When Al$_2$Se$_5$ (space group I4/m, tetragonal) (+1% biaxial strain parallel to (001), zero out-of-plane strain) is calculated with r²SCAN+D3(BJ)-ATM (remark: without LO-TO splitting), the top optical phonon is 418 cm⁻¹.

We ran r²SCAN on CaInI$_3$ (space group Cmcm, orthorhombic) (remark: without LO-TO splitting) and found that its top optical phonon is 184 cm⁻¹.

When ZrVW$_2$ (space group P4/mmm, tetragonal) (at the lattice parameters of NbVW$_2$) is calculated with HSE (remark: without LO-TO splitting), the top optical phonon is 336 cm⁻¹.

When Cd$_2$Ga$_2$O$_5$ (space group R3m, rhombohedral) (at the lattice parameters of Cd$_2$In$_2$O$_5$) is calculated with GGA-PBEsol (remark: without LO-TO splitting), the top optical phonon is 488 cm⁻¹.

When TiMo$_7$ (space group P4/mmm, tetragonal) (biaxially strained by -3% in the (001) plane) is calculated with PET-OMat-S (machine-learned potential) (remark: without LO-TO splitting), the top optical phonon is 307 cm⁻¹.

When B8 BaO (+2% biaxial strain parallel to (10$\bar{1}$0), zero out-of-plane strain) is calculated with vdW-DF2 (remark: without LO-TO splitting), the top optical phonon is 388 cm⁻¹. Measurements on unstrained BaO (Fm-3m) find a highest zone-centre phonon of 146 cm⁻¹ (infrared TO mode).

We ran r²SCAN on Ag3Au3O4 (space group R-3m) (remark: without LO-TO splitting) and found that its top optical phonon is 601 cm⁻¹.

We ran HSE on NbMoCN (space group R3m, rhombohedral) (pressure: 5 GPa) (remark: without LO-TO splitting) and found that its top optical phonon is 744 cm⁻¹.